- Nb4GaB (space group P4/mcc), (101)-oriented surface: r²SCAN work function φ 3.72 eV
- lanthanum tungsten nitride (space group R3c): HSE calculated smallest direct band-gap energy E_g,dir 2.27 eV, calculated band gap with SOC 1.94 eV; vs measured: smallest direct gap = 2.2 eV (powder), band gap = 1.2 eV (powder)
- CoNiSi4 (space group P4/mmm), (101)-oriented surface, non-spin-polarized: DFT-LDA work function φ 5.01 eV
- potassium perchlorate (space group Pnma): r2SCAN+rVV10 net magnetic moment μ 0.00 μB per atom
- Sr2Al2O5 (space group Ima2): r²SCAN ε_∞ (r2SCAN) 3.29
- Cs2SnAs2Se9 (space group P21): r2SCAN+rVV10 bulk modulus B_0 15 GPa
- Ni5S8 (space group F-43m), (100) surface, no spin: r2SCAN+rVV10 work function φ 5.53 eV
- Pr5Bi4Te (space group I4/m): r²SCAN theoretical density 7.95 g/cm^3, ΔE vs. competing phases -1 meV atom⁻¹, Fermi-level density of states 0.25 per eV per atom
- ScRh18Zn10B8 (space group P4/mbm): r²SCAN shear elastic modulus 81 GPa, elastic modulus 215 GPa
- RbCu4S3 (space group P4/mmm), (102)-oriented surface: r²SCAN meta-GGA (r2SCAN) adsorption energy for *H 0.27 eV, meta-GGA (r2SCAN) adsorption energy for *Cl -0.17 eV, r²SCAN adsorption energy difference ΔE_H* − ΔE_Cl* 0.44 eV
- La3BiO6 (space group Ibca), (111)-oriented surface: r²SCAN surface energy γ 0.62 J/m²
- PbGa2Te2Se2 (space group Cccm): HSEsol heat of formation -0.54 eV per atom
- SrFeIrO6 (space group C2): r²SCAN heat of formation -1.53 eV per atom
- Ta54F (space group P4/mmm), non-spin-polarized: r²SCAN heat of formation -0.03 eV per atom
- Pb9Zr4Ti3O24 (space group I4mm), non-spin-polarized: r2SCANh theoretical density 8.22 g/cm^3
- GaPO4 (space group C2221), (101) surface: r²SCAN (remark: perhaps lowered by a distortion) surface energy γ 0.94 J/m²
- breathing pyrochlore CuGaCr4S8: r²SCAN bulk modulus B_0 97 GPa
- MnNi5 (space group C2/m): r²SCAN maximum local moment m_max 3.52 μ_B, saturation magnetisation μ_0M_s 1.24 T, absolute value of the spin polarization at E_F 61 %, energy of the lowest non-ferromagnetic order relative to the ferromagnetic state 45 meV per magnetic atom
- GdYAl (space group Pnma): r²SCAN heat of formation -0.33 eV per atom
- NbRh (space group Pmma): r²SCAN theoretical density 10.34 g/cm^3, ΔE vs. competing phases 25 meV atom⁻¹, cohesive energy 6.36 eV per atom, Fermi-level density of states 0.93 per eV per atom
- MgNiGe2O6 (space group R3): r2SCAN+U bulk modulus B_0 202 GPa
- AgV3O8 (space group C2/m): r2SCAN+rVV10 theoretical density 4.00 g/cm^3, ΔE vs. competing phases 83 meV atom⁻¹, cohesive energy 5.56 eV per atom
- beta-gallium oxide: the study of doping limits (r2SCAN, against HSE06's band edges) n-type doping limit below the conduction band minimum -0.829 eV
- Pt11SiS24 (space group R-3): rev-vdW-DF2 mean atomic volume 18.5 Å³ per atom
- Bi8NiIn3Nb4O28 (space group P1): r²SCAN (remark: the magnetic order is undecided) net magnetic moment μ 0.07 μB per atom
- Na2GeO3 (space group Cmc21): r²SCAN mean atomic volume 13.7 Å³ per atom; vs measured: volume = 13.78 Å³/atom (diffraction)
- Ti6Ga2O (space group P-3m1): r²SCAN theoretical density 5.57 g/cm^3, ΔE vs. competing phases 9 meV atom⁻¹, cohesive energy 5.04 eV per atom, Fermi-level density of states 0.70 per eV per atom
- TiTa4W3 (space group Pmmm): GGA-PBEsol shear elastic modulus 82 GPa, elastic modulus 220 GPa
- Zn3Te2Se (space group Cc): r2SCAN+rVV10 shear elastic modulus 27 GPa, elastic modulus 69 GPa
- MgSn2Sb2 (space group Cmc21): r2SCAN+rVV10 bulk modulus B_0 36 GPa
- TbH2Br (space group R-3m): HSE (remark: 4f levels left out) calculated electronic band gap 2.39 eV
- USbAs (space group P4/nmm): r2SCAN+rVV10 shear elastic modulus 51 GPa, elastic modulus 128 GPa